Simulation summary

1. Ge₆SiSn₃ in #160: PBEsol length of lattice vector a 4.188 angstrom, unit-cell parameter c 51.26 angstrom, ρ 5.246 g/cm^3, ⟨dNN⟩ 2.515 angstrom, minimum first-shell coordination distance d_min of Si 2.403 angstrom, maximum distance from Si to its first-shell neighbors 2.577 angstrom
2. WTiSi2 in R-3m: PBE calculated bandgap 0.00 eV
3. Cu₂NiRu in #123: PET-OMat-S (machine-learned potential) (remark: without LO-TO splitting) top zone-centre optical mode 249 cm-1
4. PdNiGe2 in Pmn21: MS2 electronic density of states near the Fermi level (within about 0.2 eV) 0.254 states/eV per atom
5. KRbSn2O3 in R-3m, +0.8% biaxial strain in the (0001) plane: LDA (remark: doubtful) εs 12.9
6. HgSe₂Zn in #160: r²SCAN+D3(BJ) formation energy -0.49 eV atom⁻¹
7. silica in #5, -1.5% biaxial strain in the (001) plane: HSE06@PBE calculated smallest direct gap 7.548 eV [experiment: unstrained SiO2 (P42/mnm): optical gap = 8.75 eV (single crystal, 290 K, optical absorption threshold)]
8. InO₃Sc in #155: PBE (remark: doubtful: it includes the strain energy of another functional's geometry) formation energy -2.50 eV atom⁻¹
9. SiSn in #44: PBEsol formation energy 0.15 eV atom⁻¹
10. rock-salt ZrN in Fm-3m: LDA electronic density of states near the Fermi level (within about 0.2 eV) 0.327 states/eV per atom, mean Fermi speed 10.36 10⁵ m/s
11. GeMg₂N₄Si in #7, +0.75% uniaxial strain along [100]: PBE0 calculated bandgap 5.80 eV
12. niobium arsenide in #109, +2% biaxial strain in the (001) plane: PBE energy relative to the unstrained structure 13.03 meV per atom, avg. in-plane stress (+ = tension) 5.557 GPa
13. AlGaN₃Y in #44: RPBE formation energy -0.82 eV atom⁻¹
14. CuAlTe2 in I-42d, -1.2% uniaxial strain along [110]: PBEsol average volume per atom 27.0 A^3/atom
15. Mn₃NSn in #166, +2.4% biaxial strain in the (0001) plane, other dimensions held: r2SCAN electronic density of states near the Fermi level (within about 0.4 eV) 0.425 states/eV per atom, largest local spin magnetic moment μ_spin 3.070 μB [experiment: unstrained Mn3NSn (Pm-3m): ordered moment = 2.5 μB (powder, for Mn, 250 K, neutron diffraction)]
16. AsMg₃Sb in #67, at 1.5 GPa: PBEsol average volume per atom 25.1 A^3/atom